Simulation summary

1. Pb$_{2}$FeTaO$_{6}$ [P4/mmm, no. 123], -3.6% biaxial strain in the (110) plane, other dimensions held: PBEsol (remark: not the ground state; doubtful) energy difference ΔE with respect to the unstrained lattice 31.96 meV/atom, mean in-plane stress σ$_{∥}$ (positive = tensile) -12.44 GPa
2. CaSnCl$_{6}$ [R-3, no. 148]: LDA cell volume per atom 24.0 Å³/atom
3. BiAsTe$_{3}$ [P2$_{1}$/m, no. 11]: r2SCAN ΔH$_{f}$ -0.08 eV/atom
4. Sc5SiTe4 [I4/m], +1.5% biaxial strain in the (001) plane: PBEsol DOS within ~0.2 eV of E$_{F}$ 0.608 states/eV per atom, energy difference ΔE with respect to the unstrained lattice 5.118 meV/atom, mean in-plane stress σ$_{∥}$ (positive = tensile) 2.203 GPa
5. PtRhNiAl$_{3}$ [Cmmm, no. 65]: HSE06 computed band gap 0.00 eV
6. stannite Cu$_{2}$HgSnSe$_{4}$, +1.2% biaxial strain in the (001) plane: r2SCAN cell volume per atom 24.9 Å³/atom [experiment: unstrained Cu2HgSnSe4 (I-42m): volume 24.25 Å³/atom (diffraction)]
7. AgGaSe$_{2}$O$_{8}$ [C2/m, no. 12], +1.2% uniaxial strain along [001]: MACE-MPA-0 (machine-learned potential) energy difference ΔE with respect to the unstrained lattice 0.246 meV/atom, σ (uniaxial, tension positive) 0.427 GPa
8. WFe$_{2}$Ni$_{5}$ [I4/mmm, no. 139]: optB88-vdW total magnetic moment per atom 0.68 μB/atom